Volume: theory against experiment

Sr3CrN4 (Pbca): calculated: r2SCAN 17.06 Å³/atom | expt.: 17.02 Å³/atom (293 K, diffraction)
ZrCo3B2 (P6/mmm): calculated: PBE 10.33 Å³/atom; r2SCAN 10.14 Å³/atom; PBEsol 10.03 Å³/atom | expt.: 10.39 Å³/atom (diffraction)
C8H10Cl2O2Ru (P-1): calculated: r²SCAN+rVV10 9.94 Å³/atom | expt.: 10.18 Å³/atom (150 K, diffraction)
C14H16N14Zn (C2/m): calculated: r²SCAN+rVV10 10.47 Å³/atom | expt.: 10.85 Å³/atom (293 K, diffraction)
NaBaB9O15 (R3c): calculated: r2SCAN 11.96 Å³/atom | expt.: 11.88 Å³/atom (diffraction)
TiPo (P63/mmc): calculated: PBEsol 22.55 Å³/atom; LDA 22.43 Å³/atom; r2SCAN 26.19 Å³/atom | expt.: 22.66 Å³/atom (diffraction)
C10H2I2O2S2 (P21/c): calculated: r²SCAN+rVV10 15.92 Å³/atom; CHGNet 0.3.0+D3(BJ) (machine-learned potential) 15.34 Å³/atom; r²SCAN+D3(BJ) 16.21 Å³/atom | expt.: 16.37 Å³/atom (93 K, diffraction)
Ta4OTe9I4 (C2/c): calculated: r²SCAN+rVV10 32.5 Å³/atom | expt.: 31.80 Å³/atom (298 K, diffraction)
Na2SiO3 (Cmc21): calculated: HSE06 12.87 Å³/atom; PBEsol 12.91 Å³/atom; PBE 13.29 Å³/atom | expt.: 12.58 Å³/atom (diffraction)
Ca2SiO4 (P21/c): calculated: r2SCAN 13.46 Å³/atom; MACE-MPA-0+D3(BJ) (machine-learned potential) 13.61 Å³/atom; PBEsol 13.32 Å³/atom | expt.: 12.32 Å³/atom (diffraction); 12.38 Å³/atom (diffraction); 12.24 Å³/atom (diffraction)
demicheleite-(Cl) (BiSCl) (Pnma): calculated: HSE06 28.3 Å³/atom; LDA 24.06 Å³/atom; PBEsol 25.48 Å³/atom | expt.: 25.79 Å³/atom (diffraction); 25.33 Å³/atom (diffraction)
LiN3·H2O (P63/mcm): calculated: r2SCAN 9.54 Å³/atom | expt.: 9.86 Å³/atom (diffraction)